First-principles data

crystal	symmetry	system	functional	remark	result	expt.
zinc-blende GaAs	F-43m	-1% uniaxial strain along [001]	MACE-MPA-0 (machine-learned potential)	without LO-TO splitting	top optical phonon 249 cm-1	unstrained GaAs (F-43m): highest zone-centre phonon = 268.2 cm⁻¹ (far-infrared ellipsometry)
Zr2Se3S3	-	nanosheet	PBE	doubtful	ionization energy 5.12 eV	-
barium strontium titanium oxide (BaSrTi2O6)	P4mm, No. 99	-	PBE	-	volume 12.9 Å³/atom	-
strontium titanium oxide (SrTiO3)	Amm2, No. 38	-3% uniaxial strain along [001]	B3LYP	-	calculated smallest direct gap 3.918 eV	unstrained SrTiO3 (cubic perovskite, Pm-3m): smallest direct gap = 3.77 eV (single crystal, 300 K, spectroscopic ellipsometry)
NbWMoSi6	Fmm2	+2.4% biaxial strain in the (001) plane, other dimensions held	PBE	-	density of states within about 0.2 eV of the Fermi level 0.310 states/eV per atom; energy relative to the unstrained cell 24.28 meV/atom; mean in-plane stress, positive in tension 11.11 GPa	-
gold indium palladium antimonide (Au4In2Pd3Sb3)	P3m1, No. 156	-	PBE	-	calculated band gap 0.00 eV	-
titanium tin sulfide (TiSnS4)	P2/m, No. 10	-	PBE+D3(BJ)	-	density of states within about 0.4 eV of the Fermi level 0.205 states/eV per atom	-
indium gallium aluminum phosphide (In2Ga3AlP6)	Cm, No. 8	+1.6% biaxial strain in the (100) plane	PBEsol	-	mean electron mass 0.13 m_e	-
calcium lead oxide (CaPbO2)	Pmma, No. 51	-	revPBE+D3(BJ)	-	hole mass (harmonic mean over directions) 0.254 m_e	-
yttrium gallium nitride (YGa3N4)	Pm, No. 6	-	PBE	-	calculated smallest direct gap 1.439 eV	-
cadmium copper oxide (Cd3CuO4)	C2/m, No. 12	-	r2SCAN	-	net moment 0.13 μB/atom	-
SnGeSi2O8	Pmmm, No. 47	-	PBE	-	volume 9.7 Å³/atom	-
ω-Mo	-	-	PBE	-	density of states within about 0.2 eV of the Fermi level 1.357 states/eV per atom; mean Fermi velocity 4.014 10⁵ m/s	-
hafnium titanium sulfide (HfTiS4)	P-3m1, No. 164	+2% biaxial strain in the (0001) plane	LDA	-	volume 19.7 Å³/atom	-
Si2CO6	C222	-	PBEsol	-	lattice constant a 4.900 Å; lattice constant b 8.133 Å; lattice constant c 5.261 Å; density 2.601 g/cm³; mean distance to the nearest neighbour 1.482 Å; shortest distance from Si to its first shell of neighbours 1.613 Å	-
iron nickel boride (FeNiB2)	Amm2, No. 38	-	PBEsol	-	net moment 0.23 μB/atom	-